Simulation summary

Q: What does r2SCAN give for NaTcO(PO4) [Pnma, #62]?
A: The average volume per atom is 11.8 Å3/atom.

Q: What does r2SCAN+D4 give for Bi2Po2Te [R-3m, #166]?
A: The average volume per atom is 36.5 Å3/atom.

Task: estimate the r2SCAN+U result for Cs2Co2O5 [P63, #173].
Answer: average volume per atom 23.1 Å3/atom

In the lab, InO(OH) (Pmn21) shows a volume of 9.80 Å³/atom (diffraction).
Q: What does HSE06 give for InO(OH) [Pmn21]?
A: The average volume per atom is 10.0 Å3/atom.

Task: estimate the r2SCAN result for CaGeF6 [Pna21, #33].
Answer: average volume per atom 13.4 Å3/atom

Q: What does PBE give for ErRhBe [Pnma, #62]?
A: The average volume per atom is 16.5 Å3/atom.

Task: estimate the r2SCAN+U result for Cs3NiO2(O2)2 [P-1, #2].
Answer: average volume per atom 22.7 Å3/atom

Q: What does rev-vdW-DF2 give for Pt3Br2Cl4 [Immm, #71]?
A: The average volume per atom is 24.6 Å3/atom.

Q: What does r2SCAN+rVV10 give for AuSbTe [P63mc, #186] (spin polarisation off)?
A: The average volume per atom is 25.5 Å3/atom.

Task: estimate the r2SCAN result for Co2Sb5Te [C2/m, #12].
Answer: average volume per atom 23.7 Å3/atom

Q: What does r2SCAN+rVV10 give for NaCuSc2S4 [Cmcm]?
A: The average volume per atom is 18.7 Å3/atom.

Experimentally, LaRh3B2 (P6/mmm) has a volume of 13.63 Å³/atom (diffraction).
Q: What does PBE give for LaRh3B2 [P6/mmm, #191]?
A: The average volume per atom is 13.8 Å3/atom.

When HfSiO4 (I41/amd) is measured, the volume is 10.73 Å³/atom (diffraction).
Task: estimate the r2SCAN result for hafnon (HfSiO4).
Answer: average volume per atom 10.8 Å3/atom

Task: estimate the HSE06 result for Cr2OCl2 [Fddd, #70].
Answer: average volume per atom 19.3 Å3/atom

Q: What does r2SCAN give for Cu3ZnAsO8 [R-3m, #166]?
A: The average volume per atom is 10.3 Å3/atom.

Q: What does HSE06 give for tetragonal NaBH4 [P42/nmc, #137]?
A: The average volume per atom is 9.2 Å3/atom.

Task: estimate the r2SCAN result for 4H-AlN [P63mc, #186].
Answer: average volume per atom 10.4 Å3/atom

Q: What does PBE give for MgBe2Cl6 [P-4n2, #118]?
A: The average volume per atom is 26.9 Å3/atom.

Task: estimate the r2SCAN result for EuPd2Sb [Fm-3m, #225].
Answer: average volume per atom 20.3 Å3/atom

Q: What does r2SCAN give for Na2MnP [Cmcm]?
A: The average volume per atom is 21.4 Å3/atom.

Q: What does r2SCAN give for BaYMn4P4 [P4/mmm, #123]?
A: The average volume per atom is 18.4 Å3/atom.

Q: What does r2SCAN give for OsCuAl2 [Cmme, #67]?
A: The average volume per atom is 13.3 Å3/atom.

In experiments on Pb2MoO5 (C2/m), the volume is 16.98 Å³/atom (diffraction).
Task: estimate the r2SCAN+U result for Pb2MoO5 [C2/m].
Answer: average volume per atom 17.5 Å3/atom

Q: What does PBEsol give for Nd(OH)3·H2O [Pnma, #62]?
A: The average volume per atom is 9.0 Å3/atom.

Task: estimate the r2SCAN result for MnTi3N4 [I4/mmm].
Answer: average volume per atom 9.5 Å3/atom

Task: estimate the HSE06 result for GaZrF5 [P4mm].
Answer: average volume per atom 20.4 Å3/atom

In the lab, VF3 (R-3c) shows a volume of 12.95 Å³/atom (diffraction).
Task: estimate the r2SCAN result for VF3 [R-3c, #167].
Answer: average volume per atom 12.5 Å3/atom

In experiments on BaZnSi (P63/mmc), the volume is 26.90 Å³/atom (diffraction).
Task: estimate the r2SCAN result for BaZnSi [I41md, #109].
Answer: average volume per atom 26.6 Å3/atom

Q: What does r2SCANh give for Ag5Cu3S4 [P2/m, #10]?
A: The average volume per atom is 19.9 Å3/atom.

When FeTiO3 (R-3) is measured, the volume is 10.53 Å³/atom (diffraction).
Task: estimate the PBE result for ilmenite FeTiO3 [R-3].
Answer: average volume per atom 10.5 Å3/atom

Task: estimate the r2SCAN result for Mg2Zn3Si [P63/mmc, #194].
Answer: average volume per atom 16.3 Å3/atom

Q: What does PBE give for Sc3CoNi2Sb3 [I-4m2, #119]?
A: The average volume per atom is 19.1 Å3/atom.